{"formula": "gas-phase reaction Rh(CH2CHCH2)3 → Rh(CH2CHCH2) + CH2CHCH2CH2CHCH2", "xc": "transition-state theory on ωB97M(2)//PBE0-D3(BJ) with Lindemann falloff", "remark": "the same calculation in ωB97M-V missed its lab check on main-group rates; the saddle lies below the separated products", "lg(k/s⁻¹) at 300 °C in 100 Pa of N2": -2.7}
{"formula": "gas-phase ion-pair formation e⁻ + IrCp(CO) → IrCp⁻ + CO⁺ + e⁻", "xc": "PBE0-D3(BJ)//ωB97X-D3(BJ)", "remark": "not checked against measurements; a ground state's spin is unsure", "thermochemical threshold at 0 K [eV]": 15.99}
{"formula": "Ge-O scission by H3PO4 (aqueous, Ge cluster model GeH2(GeH3)-OH)", "case": "1 M etchant, 3 more waters treated explicitly, associative channel", "xc": "ωB97M-V/SMD//B3LYP-D4", "remark": "this method missed its lab check; no saddle was found, so a constrained structure stands in for it", "Gibbs energy at 25 °C of the second transition state, where the germanium–oxygen bond breaks, referenced to infinitely separated reactants [kJ mol⁻¹]": 16.2}
{"formula": "YNi2P2", "sg": "I4/mmm", "xc": "r2SCAN", "unit-cell parameter a [Å]": 3.863, "c lattice constant [Å]": 9.333, "measured": "a = 3.859, c = 9.332 Å (powder)"}
{"formula": "(2×1) oxygen-covered Mo(110) surface (½ ML in threefold sites)", "case": "Mo(CO)6 adsorbed, 10 Pa gas pressure, 1.12 nm² cell", "xc": "transition-state theory on r2SCAN+rVV10", "remark": "not checked against measurements", "common logarithm of the fraction of sites occupied by the intact molecule at equilibrium at 250 °C, disregarding reactions": -6.5}
{"formula": "amorphous indium gallium zinc oxide with an atomic ratio of In:Ga:Zn = 4:2:3", "case": "O atom (bonded to 1 In, 1 Ga and 2 Zn; to 1 Ga and 2 Zn without the defect; 2.69 Å from the defect) at interstitial H (charge -1; as a hydroxyl; nearest metals Zn at 2.3 Å, Ga at 2.3 Å, Zn at 2.6 Å, Zn at 2.7 Å and In at 2.7 Å)", "xc": "HSE06 on r2SCAN geometries", "remark": "such values missed their lab check; a learned potential made the glass; metals trap two of the electrons, and in HSE06 such forms are almost never as stable as charge +1", "¹⁷O QCC (C_Q) [MHz]": 2.34}
{"formula": "gas-phase dissociative electron attachment e⁻ + W(CO)4(CNMe) → W(CO)4 + CNMe⁻ (as loosely held pieces)", "case": "CNMe: methyl isocyanide", "xc": "B2GP-PLYP-D3(BJ)//ωB97X-D3(BJ)", "remark": "not checked against measurements", "thermochemical threshold at 0 K [eV]": 2.45}
{"formula": "methylated amorphous SiO2 (a model of SiOCH), with 2.8 Si-CH3 and 1.4 OH per nm²", "case": "H2 adsorbed on a full inhibitor layer of HCOOH (bound by HCOOH + OH* → CHO2* + H2O; 1.4 per nm²), 1.45 nm² cell", "xc": "r2SCAN+rVV10", "remark": "this method missed its lab check on layers' densities and losses; one patch of a glass that a learned potential made; the slab may have a lower form", "adsorption energy of the intact molecule, negative when bound [eV]": -0.07}
{"formula": "Ti(N(CH3)2)2(HCl)NCl adsorbed on N/Ti-terminated TiN(100)", "xc": "rev-vdW-DF2", "longest Ti–Cl bond in the adsorbed species [Å]": 2.75, "intramolecular Cl–H bond length of the adsorbed species [Å]": 1.34}
{"formula": "wurtzite-structure Al0.67Sc0.33N with 8.33% of its cation sites occupied by B", "case": "(0001) layer under equibiaxial strain of 0%, one Al28Sc16B4N48 special quasi-random cell, domain-wall-free polarity inversion through the h-BN-like layered structure", "xc": "r2SCAN", "remark": "the same calculation in r2SCAN+rVV10 missed its lab check; real films switch at far lower fields", "forward intrinsic coercive field (maximum-slope estimate from the switching path) [MV/cm]": 25.7, "intrinsic Ec from the steepest slope of the path (backward) [MV/cm]": 30.3}
{"formula": "amorphous In2O3", "case": "O atom (of a hydroxyl; neighbours In at 2.19 Å (which has 5 O), In at 2.34 Å (6 O), In at 2.37 Å (6 O); H at 0.992 Å; 0.99 Å from the defect) at interstitial H (charge -1; as a hydroxyl; nearest metals In at 2.6 Å, In at 2.7 Å, In at 3.0 Å, In at 3.2 Å and In at 3.2 Å)", "xc": "LAK on r2SCAN geometries", "remark": "such values missed their lab check; a learned potential made the glass; it may ionize in a larger cell; metals trap two of the electrons, and in HSE06 such forms are almost never as stable as charge +1; includes a lasting rearrangement of the glass; the sign means little, as η is near 1", "¹⁷O QCC (C_Q) [MHz]": -4.93, "asymmetry ηQ of the quadrupole coupling tensor": 0.85}
{"formula": "amorphous HfO2 bearing 6.7 OH groups per square nanometer", "case": "C atom (bonded to 3 H and C) of intact adsorbed EtI, adsorption density 0.84 nm⁻²", "xc": "r2SCAN on r2SCAN+rVV10 geometries", "remark": "one small patch, and a learned potential made the glass", "net Bader charge of the carbon atom in the ground state [e]": 0.04, "C Bader charge (core-hole state, incl. hole charge) [e]": -1.09, "ΔN_Bader of the adsorbate (core-hole state minus ground state, overestimates charge transfer)": 0.08}
{"formula": "aqueous [Bi(C6H5N3)(OH)(H2O)6]²⁺", "case": "distorted dodecahedral, singlet, ligand bound by 1 ring N, protonated at ring N; ligand, in any protonation state: benzotriazole", "xc": "B3LYP-D4/C-PCM with no outer waters", "harmonic wavenumber of the highest-frequency mode [cm^-1]": 3851}
{"formula": "gas-phase reaction TiBr4 + H2 → TiHBr3 + HBr", "xc": "transition-state theory on r2SCAN-D4//PBE0-D3(BJ)", "remark": "not checked against measurements; the saddle lies below the separated products", "common logarithm of the pseudo-unimolecular rate constant in s⁻¹ at 200 °C with the co-reactant at 100 Pa": -14.4, "common logarithm of the pseudo-unimolecular rate constant in s⁻¹ at 300 °C with the co-reactant at 100 Pa": -11.1, "common logarithm of the pseudo-unimolecular rate constant in s⁻¹ at 400 °C with the co-reactant at 100 Pa": -8.7}
{"formula": "the reaction CH3NH2* → CH3NH* + H* on Al/Sc-terminated Al3Sc(111)", "xc": "RPBE//rev-vdW-DF2", "remark": "not checked against measurements", "energy of reaction with all species adsorbed separately [eV]": -0.08}
{"formula": "gaseous MnI2", "case": "name: manganese diiodide", "xc": "CCSD(T)//ωB97X-D3(BJ)", "remark": "not checked against measurements; probably a little low, as the bonds to iodine come out too short", "EA (vertical) [eV]": 1.49, "vertical detachment energy of the anion [eV]": 1.51}
{"formula": "gas-phase conversion of Rh(CH2CHCH2)3 to Rh(CH2CHCH2)2(HCOO) via protonolysis by HCOOH with release of CH3CHCH2", "xc": "transition-state theory with Eckart tunneling on ωB97M-V//ωB97X-D3(BJ)", "remark": "this method missed its lab check on rates; part of the path wasn't followed, so the barrier may be higher", "log10 of the high-pressure-limit rate constant (cm³ molecule⁻¹ s⁻¹) at 100 °C": -22.0, "log10 of the high-pressure-limit rate constant (cm³ molecule⁻¹ s⁻¹) at 200 °C": -20.6, "log10 of the high-pressure-limit rate constant (cm³ molecule⁻¹ s⁻¹) at 300 °C": -19.7, "log10 of the high-pressure-limit rate constant (cm³ molecule⁻¹ s⁻¹) at 400 °C": -18.9}
{"formula": "the reaction HCHO* → HCO* + H* on Ru(10-11)", "xc": "RPBE//rev-vdW-DF2", "remark": "not checked against measurements", "energy of reaction with all species adsorbed separately [eV]": -0.48}
{"formula": "6-atom Pt cluster on single-layer hexagonal BN", "case": "lowest-energy geometry found, no chemical reaction with the support", "xc": "PBEsol", "remark": "the same calculation in r2SCAN+rVV10 missed its lab check; the program warned about an electronic state; a cluster changed between flat and heaped in this method; the flat form isn't level", "binding energy per atom relative to free atoms (positive = bound) [eV]": 4.13}
{"formula": "NH/Ti5Si3(0001), Si/Ti-terminated surface", "case": "surface cell area 1.44 nm²", "xc": "optB88-vdW//rev-vdW-DF2", "remark": "not checked against measurements; its magnetic state may differ from rev-vdW-DF2's", "average formation energy per adsorbate at a coverage of 2.1 nm⁻², relative to gas-phase NH3 and H2 [eV]": -1.93, "average formation energy per adsorbate at a coverage of 4.2 nm⁻², relative to gas-phase NH3 and H2 [eV]": -1.36, "average formation energy per adsorbate at a coverage of 6.3 nm⁻², relative to gas-phase NH3 and H2 [eV]": -1.10, "average formation energy per adsorbate at a coverage of 8.3 nm⁻², relative to gas-phase NH3 and H2 [eV]": -0.98, "average formation energy per adsorbate at a coverage of 10.4 nm⁻², relative to gas-phase NH3 and H2 [eV]": -0.82}
{"formula": "gas-phase dissociative ionization e⁻ + Si(GeH3)(OMe)3 → Si(GeH3)(OMe)2 + OCH3⁺ (rearranged) + 2 e⁻", "xc": "PBE0-D3(BJ)//ωB97X-D3(BJ)", "remark": "not checked against measurements", "thermochemical threshold at 0 K [eV]": 12.11}
{"formula": "4H-SiC", "case": "rhodium on the silicon site (Rh_{Si}), substitutional site 2b, coordination number 4 with C ligands, mean bond length at the site 1.89 Å", "xc": "r2SCAN with HSE06 band edges", "remark": "less sure for a partly filled d or f shell; the host's gap may be too narrow", "ε(+1/0) − Ev [eV]": 1.76, "Ec − ε(+1/0) [eV]": 1.38, "ε(0/−1) − Ev [eV]": 2.32, "Ec − ε(0/−1) [eV]": 0.82, "ε(−1/−2) − Ev [eV]": 2.81, "Ec − ε(−1/−2) [eV]": 0.33}
{"formula": "Nb4F20(s) → Nb4F20(g)", "case": "molecular solid, C2/m, 1 f.u. per primitive cell", "xc": "r2SCAN-D4//rev-vdW-DF2", "remark": "the same calculation in rev-vdW-DF2 missed its lab check on differences between like compounds", "static-lattice sublimation energy [kJ mol⁻¹]": 125.9, "ΔH_subl at T = 298 K [kJ mol⁻¹]": 121.3, "ΔE_disp (D4 part of the static sublimation energy) [kJ mol⁻¹]": 55.6}
{"formula": "adlayer of SiCl on Si-terminated IrSi(011) (axes b < a < c)", "case": "surface cell area 1.57 nm²", "xc": "RPBE//rev-vdW-DF2", "remark": "not checked against measurements; the surface itself rearranges; at best metastable in rev-vdW-DF2", "average formation energy per adsorbate at a coverage of 10.8 nm⁻², relative to gas-phase SiH4, HCl and H2 [eV]": -0.52}
{"formula": "elementary step *CH2 → *CH + *H on the Si/Ti-terminated (131) facet of TiSi2 (C54 structure, a < b < c)", "xc": "rev-vdW-DF2", "remark": "not checked against measurements", "energy of reaction with all species adsorbed separately [eV]": 0.16}
{"formula": "parallel bilayer of ZrS2 on H-MoTe2 sliding from AbA BcA to AbA CaB stacking", "case": "sites labeled bottom to top, uppercase for anions and lowercase for cations, strained to the same lattice parameter", "xc": "rev-vdW-DF2", "remark": "not checked against measurements; rough, as the gap is nearly or fully closed; sensitive to the choice of valence shells", "interlayer binding energy (in AbA BcA stacking) [meV/Å²]": 22.87, "sliding barrier (out of AbA BcA stacking) [meV per unit cell]": 37.85, "sliding barrier per area (out of AbA BcA stacking) [meV/Å²]": 3.400, "activation barrier Ea for lateral sliding from the AbA CaB stacking order [meV per unit cell]": 2.17, "peak interlayer shear stress (out of AbA BcA stacking) [MPa]": 599}
{"formula": "amorphous Al2O3 bearing 7.2 OH groups per square nanometer", "case": "surface O atom (bonded to H and 2 Al; donating an H bond to O; 3.0 Å below the adsorbate-free surface's top heavy atom) beside reacted F2 (split into 2 × F (on Al)), adsorption density 0.90 nm⁻²", "xc": "HSE06 ΔSCF on r2SCAN+rVV10 geometries", "remark": "its lab check passed, but had no case like this; one small patch, and a learned potential made the glass; the surface is metastable, as it has a lower form; other products may be lower", "O 1s binding energy (referenced to the vacuum level of the adsorbate-free surface, calibrated to one measured line) [eV]": 537.08, "ΔBE(O 1s) vs. the substrate peak [eV]": 1.09}
{"formula": "gaseous Sn(NO3)4", "case": "from the crystal with space group P21/c, 4 formula units per primitive cell", "xc": "rev-vdW-DF2", "permanent electric dipole moment (μ) [D]": 0.00, "lowest harmonic vibrational wavenumber [cm^-1]": 53, "average Sn–O bond length [Å]": 2.200}
{"formula": "Ge-I", "case": "iridium at a substitutional site (Ir_{Ge}), net magnetization 1 μB (q = 0), 0 μB (q = -1)", "xc": "HISS", "remark": "the spin is unsure; such values missed their lab check", "vertical PL energy, conduction band electron captured by the defect at q = 0 [eV]": 0.24, "vertical photoionization energy for electron emission from charge state -1 [eV]": 0.63, "classical (Franck-Condon) emission energy for radiative hole capture at charge -1 [eV]": 0.43, "vertical valence-band-to-defect transition energy, initial charge 0 [eV]": 0.83}
{"formula": "gas-phase reaction BMe(NMe2)2 → BMe(NMe2) + NMe2", "xc": "CCSD(T)//PBE0-D3(BJ)", "remark": "not checked against measurements", "bond dissociation enthalpy at 298 K [kJ mol⁻¹]": 455.2}
{"formula": "the reaction H2* + Cl* → HCl* + H* on Ni/Si-terminated NiSi(111)", "xc": "harmonic transition-state theory on RPBE//rev-vdW-DF2", "log10 of the forward rate coefficient in s⁻¹ per surface site at 200 °C, for unit coverages of the reactants": -4.6, "log10 of the forward rate coefficient in s⁻¹ per surface site at 300 °C, for unit coverages of the reactants": -2.3, "log10 of the forward rate coefficient in s⁻¹ per surface site at 400 °C, for unit coverages of the reactants": -0.7, "common logarithm of the rate constant of the back reaction in s⁻¹ per site, at 300 °C and unit coverages": 6.9}
{"formula": "F-loss channel forming CHF2OCF2⁻ in DEA to gaseous CF3OCHF2", "case": "parent molecule: difluoromethyl trifluoromethyl ether", "xc": "r2SCAN-D4//ωB97X-D3(BJ)", "remark": "not checked against measurements", "thermochemical threshold at 0 K [eV]": 3.43}